First-principles data

| Formula | Symmetry | Case | Method | Remark | Result | lab value |
|---|---|---|---|---|---|---|
| pyrochlore In$_{2}$Si$_{2}$O$_{7}$ | - | - | r²SCAN | - | directionally averaged hole effective mass (harmonic mean) 1.631 mₑ | - |
| Re$_{2}$S$_{3}$Se | P3m1 | - | revTPSS | - | near-Fermi-level density of states (DOS, window half-width ≈ 0.2 eV) 0.748 states/eV per atom | - |
| Al4N3P | P-6m2 | - | r2SCAN+D3(BJ) | - | directionally averaged hole effective mass (harmonic mean) 1.677 mₑ | - |
| BaSrTi2O6 | P4mm | +2.4% uniaxial strain along [100] | rigid-ion Morse (force field) | doubtful | energy difference ΔE with respect to the unstrained lattice 3.028 meV atom⁻¹; uniaxial stress σ (positive in tension) 3.172 GPa | - |
| SnSi$_{4}$C$_{5}$ | P3m1 | +1.12% shear strain between [1-100] and [11-20] | HSE06@PBE | - | calculated E$_{g}$ (direct) 3.358 eV | - |
| zinc-blende AlP | F-43m | +1.6% biaxial strain in the (001) plane, other dimensions held | GFN1-xTB (tight binding) | without LO-TO splitting | top zone-centre optical mode 349 cm-1 | unstrained AlP (F-43m): zone-centre TO phonon 54.6 meV (300 K) |
| wurtzite ZnTe | P6$_{3}$mc | - | GGA-PBE | - | second-order elastic constant C$_{33}$ 89.96 GPa; second-order elastic constant C$_{44}$ 18.59 GPa | - |
| NbAs | I4$_{1}$md | +1% biaxial strain in the (110) plane | PET-OMat-S (machine-learned potential) | - | energy difference ΔE with respect to the unstrained lattice 3.739 meV atom⁻¹; average in-plane stress (tensile positive) 3.343 GPa | - |
| Ti$_{2}$MoCu$_{3}$ | P3m1 | at 15 GPa | GGA-PBEsol | - | near-Fermi-level density of states (DOS, window half-width ≈ 0.2 eV) 0.914 states/eV per atom | - |
| WMoSe4 | P-6m2 | -1% biaxial strain in the (0001) plane | LDA | - | electron effective mass m* 0.44 mₑ | - |
| Al$_{4}$SeS$_{3}$ | P$\bar{3}$m1 | P-3m1 order with 17% unlike pairs | PET-OMat-S+D3(BJ) (machine-learned potential) | - | frequency of the highest optical mode at Γ in the computed cell 484.6 cm-1; total-energy difference E − E(ordered P3m1) 0.199 meV atom⁻¹ | - |
| CuAlTe2 | R3m | - | revTPSS | - | calculated band-gap energy 0.00 eV | CuAlTe2 (I-42d): band gap 2.06 eV |
| Pb2ZrTiO6 | Pmm2 | - | MACE-MPA-0 (machine-learned potential) | - | cell volume per atom 14.7 Å³/atom | - |
| Lu | P6$_{3}$/mmc | - | GGA-PBEsol | - | cell volume per atom 27.3 Å³/atom | volume 29.50 Å³/atom (diffraction) |
| MnAs | Fm-3m | - | PET-OMat-S (machine-learned potential) | - | formation energy -0.11 eV/atom | MnAs (NiAs type, P63/mmc): formation enthalpy -0.299 eV/atom (298 K) |
| WMo3N2 | Imm2 | +1.5% biaxial strain in the (001) plane | GGA-PBEsol | - | calculated band-gap energy 0.00 eV | - |
| Nb$_{2}$MoRu$_{9}$ | P4/mmm | - | MACE-MPA-0 (machine-learned potential) | - | cell volume per atom 14.9 Å³/atom | - |
| LaScO3 | C2/m | -1.5% biaxial strain in the (100) plane, other dimensions held | r²SCAN | - | average distance from each atom to its closest neighbor 2.089 Å; d$_{min}$(Sc–first shell) 1.981 Å; largest Sc–ligand distance in the first coordination shell 2.216 Å | - |
| KMgAs | P4/nmm | -1.5% biaxial strain in the (100) plane | PET-OMAD-S (machine-learned potential) | without LO-TO splitting | top zone-centre optical mode 296 cm-1 | - |
| K$_{5}$Cl$_{4}$I | R$\bar{3}$m | at 1 GPa | LAK | - | calculated E$_{g}$ (direct) 4.126 eV | - |
| ZrSn$_{4}$S$_{8}$Se$_{2}$ | P3m1 | +1.5% biaxial strain in the (0001) plane | PBE+D3(BJ) | doubtful | directionally averaged hole effective mass (harmonic mean) 0.853 mₑ | - |
| MgCdSSe | Pmm2 | -3% biaxial strain in the (001) plane, other dimensions held | GW (G0W0 from PBE) | - | calculated band-gap energy 2.97 eV | - |
| α-W2C | P-3m1 | +0.8% biaxial strain in the (0001) plane | GGA-PBEsol | - | lowest zone-centre optic mode frequency (negative when imaginary) 135.0 cm-1 | - |
| rock-salt LiCl | Fm-3m | +1.6% uniaxial strain along [001] | GGA-PBE | without LO-TO splitting | top zone-centre optical mode 180 cm-1 | LiCl (Fm-3m): highest zone-centre phonon 201 cm⁻¹ (film, far-infrared transmission) |